{"compound": "C₁₀H₆Cl₂N₂S₂", "space_group": "P1̄", "method": "r2SCAN+rVV10", "remark": "doubtful", "direction-averaged hole mass m_h (harmonic mean) [m_e]": 5.860}
{"compound": "C4 N4 Ni1 Zn1", "space_group": "P4₂/mcm", "system": "at 3 GPa", "method": "ωB97X", "computed bandgap [eV]": 10.43}
{"compound": "TaV2MoO6", "space_group": "R3", "system": "-1.6% biaxial strain in the (0001) plane", "method": "DFT-LDA", "density of states N(E) averaged over approximately E_F ± 0.2 eV [states/eV per atom]": 0.446, "DOS spin polarization near E_F [%]": 67.72, "maximum atom-resolved spin moment [Bohr magnetons]": 1.395}
{"compound": "beta-cesium tin bromide", "system": "-1.5% biaxial strain in the (001) plane", "method": "PET-OMat-S (machine-learned potential)", "cell volume per atom [Å3/atom]": 39.8}
{"compound": "Cu2 S4 V1 Zn1", "space_group": "I4̄2m", "method": "HSE", "maximum atom-resolved spin moment [Bohr magnetons]": 1.193}
{"compound": "Ag1 Au1", "space_group": "R3̄m", "method": "WC", "cell volume per atom [Å3/atom]": 17.0}
{"compound": "Ba2 N5 Zr2", "space_group": "P4/mmm", "method": "r²SCAN", "density ρ [g cm⁻³]": 5.505, "average nearest-neighbour interatomic distance [Å]": 2.290, "lattice parameter a [Å]": 4.185, "lattice parameter c [Å]": 9.080, "average distance from the N site to its 2 nearest neighbors [Å]": 2.138}
{"compound": "calcite-type indium borate", "method": "GGA-PBEsol", "cell volume per atom [Å3/atom]": 10.5, "experiment": "volume = 10.36 Å³/atom (296 K, diffraction)"}
{"compound": "As1 La1 Pt2", "space_group": "I4̄2d", "method": "GGA-PBEsol", "remark": "without LO-TO splitting", "highest optical phonon frequency at Γ [1/cm]": 313}
{"compound": "WMoS3Se", "system": "sheet, -2% uniaxial strain in its plane, at right angles to a shortest lattice vector", "method": "HSE", "in-plane transverse strain [%]": 0.484}
{"compound": "Ag1 Ba1 Zn2", "space_group": "R3̄m", "method": "HSE", "θ_D from the mean sound velocity [K]": 167.0}
{"compound": "ordered GeS₀.₂Te₀.₈", "space_group": "C2/m", "method": "PET-MAD-S 1.6 (machine-learned potential)", "compression modulus [GPa]": 53}
{"compound": "Co1 Mo1 Ru3 Ti3", "space_group": "P4mm", "method": "HSEsol", "computed bandgap [eV]": 0.00}
{"compound": "Au1 Zn5", "space_group": "P2₁/m", "system": "-0.75% biaxial strain in the (010) plane", "method": "r²SCAN", "lattice parameter a [Å]": 3.786, "b [Å]": 8.037, "lattice parameter c [Å]": 5.889, "density ρ [g cm⁻³]": 9.765, "average nearest-neighbour interatomic distance [Å]": 2.607, "d_min(Zn–first shell) [Å]": 2.575}
{"compound": "YIn3AlN5", "space_group": "Imm2", "method": "HSE", "compression modulus [GPa]": 147}
{"compound": "Al5 As4 In1 P2", "space_group": "P3m1", "system": "-1% biaxial strain in the (0001) plane", "method": "GFN1-xTB (tight binding)", "strain energy per atom [meV/atom]": 1.620, "average in-plane normal stress (+ tensile, − compressive) [GPa]": -1.197}
{"compound": "Al1 Pu3", "space_group": "P4mm", "system": "+2.4% biaxial strain in the (001) plane", "method": "PET-OMat-S (machine-learned potential)", "cell volume per atom [Å3/atom]": 21.5}
{"compound": "Ta7Ni6", "space_group": "R-3m", "method": "HSE", "computed bandgap [eV]": 0.00}
{"compound": "Ca1 In1 S1 Se1", "space_group": "R3m", "method": "HSE", "computed bandgap [eV]": 0.00}
{"compound": "Cr1 Cu1 Ta2", "space_group": "P4/mmm", "method": "HSE", "cell volume per atom [Å3/atom]": 14.9}
{"compound": "Ba2 O9 Sn3 Sr1", "space_group": "Cmmm", "method": "SevenNet-l3i5 (machine-learned potential)", "lowest Γ-point phonon frequency excluding acoustic modes (imaginary reported as negative) [1/cm]": 43.28}
{"compound": "Re1 V1", "space_group": "P2₁/m", "method": "r²SCAN", "d_min(Re–first shell) [Å]": 2.562, "longest Re–neighbour distance in the first coordination sphere [Å]": 3.072}
{"compound": "Cu1 O4 Sn3", "space_group": "P4mm", "system": "+1% biaxial strain in the (001) plane", "method": "rev-vdW-DF2", "density of states N(E) averaged over approximately E_F ± 0.4 eV [states/eV per atom]": 0.254, "strain energy per atom [meV/atom]": 1.723, "average in-plane normal stress (+ tensile, − compressive) [GPa]": 1.728}
{"compound": "Ba1 Li1 S1 Se2 Y1", "space_group": "Cmcm", "system": "on the lattice of BaScLiSSe2", "method": "GGA-PBEsol", "conduction-band effective mass [m_e]": 0.41}
{"compound": "Co2 Mg1 Zr1", "space_group": "Fm3̄m", "system": "+4.5% biaxial strain in the (110) plane", "method": "optB88-vdW", "density of states N(E) averaged over approximately E_F ± 0.2 eV [states/eV per atom]": 0.479, "average band velocity magnitude at E_F [10⁵ m/s]": 3.222}
{"compound": "Nb1 S1 Se2 Sn2 Te3", "space_group": "Cm", "method": "PBEsol+DMFT", "largest persistent d-electron local moment in the paramagnet [Bohr magnetons]": 0.152, "largest instantaneous d-shell magnetic moment [Bohr magnetons]": 1.687, "quasiparticle mass renormalization": 1.060}
{"compound": "C3 Ge3 Si2", "space_group": "Fmm2", "method": "HSE", "computed smallest direct gap [eV]": 1.020}
{"compound": "Ni1 Te6 Ti3", "space_group": "R3̄", "method": "r2SCAN+rVV10", "formation enthalpy [eV/atom]": -0.72}
{"compound": "NiMnSb2O8", "space_group": "Cmmm", "method": "r2SCAN-L", "magnetization M [μB per atom]": 0.42}
{"compound": "Sr3Bi2O4Te2", "space_group": "R-3m", "method": "rVV10", "cell volume per atom [Å3/atom]": 22.4}
{"compound": "Gd3NbO7", "space_group": "C2221", "method": "GGA-PBEsol", "cell volume per atom [Å3/atom]": 13.5}
{"compound": "Al2 As2 Ga1 P1", "space_group": "Imm2", "system": "+4.5% shear strain between [100] and [001]", "method": "PET-OMat-S (machine-learned potential)", "strain energy per atom [meV/atom]": 7.819, "shearing stress (τ) [GPa]": 2.451}